Computed values

r²SCAN predicts that Ni2CrS4 (Imma) has a volume of 16 Å³/atom. r²SCAN gives orthorhombic CoP (Pnma, orthorhombic) a formation energy of -0.5 eV/atom. As measured, it has a formation enthalpy of -0.759 eV/atom (298 K). r2SCAN+rVV10 predicts that Bi2S6O21 (P-1) has a volume of 13 Å³/atom. HSE06 gives hexagonal MoN₂Zn (P6₃mc, hexagonal) a calculated band gap of 0.6 eV. a photovoltaic cell's simulation (drift-diffusion, with HSE06's gap and AMSET on r2SCAN's bands) gives half-Heusler GePdZr (F4̄3m, cubic) a cell efficiency under the laser at 638 nm of 13.17 %, a fill factor under the laser at 638 nm of 69 %, a short-circuit current per watt under the laser at 638 nm of 464 mA/W and an open-circuit voltage under the laser at 638 nm of 0.41 V. r²SCAN gives triclinic Li₄O₇P₂ (P1̄, triclinic) a net magnetic moment of 0.0 μB/atom. r²SCAN predicts that cubic Ni₂SiZn₃ (Fd3̄m, cubic) has a net magnetic moment of 0.0 μB/atom. r²SCAN predicts that BaTe2O6 (Cmcm) has a bulk modulus of 87 GPa. Experiment gives BaTe2O6 (Cmcm) a bulk modulus of 88 GPa (synchrotron X-ray diffraction in a diamond-anvil cell).